crystal	space group	system	functional	result	experiment
MgZn$_{2}$Ga$_{3}$	Cmmm	-	HSE06	volume 17.3 Å^3/atom	-
LiIBr2	P63/mmc	-1% uniaxial strain along [1-100]	r2SCAN	unit cell dimension a 4.197 Å; cell length c 16.33 Å; theoretical density 3.889 g/cm3; mean NN distance 2.737 Å; shortest Br–neighbor distance in the first coordination shell 2.725 Å; longest Br–X distance (X = first-shell neighbor) 2.792 Å	-
K$_{3}$Cu$_{3}$P$_{2}$	R-3m	at 2 GPa	HSE06	unit cell dimension a 5.616 Å; cell length c 19.71 Å; theoretical density 3.422 g/cm3; mean NN distance 2.644 Å; shortest K–neighbor distance in the first coordination shell 3.193 Å; longest K–X distance (X = first-shell neighbor) 3.678 Å	K3Cu3P2 (R-3m) at ambient pressure: a = 5.72, c = 19.93 Å (diffraction)
Na$_{2}$HgTe$_{2}$	P2$_{1}$/m	-	r2SCAN	ΔE$_{f}$ -0.58 eV/atom	-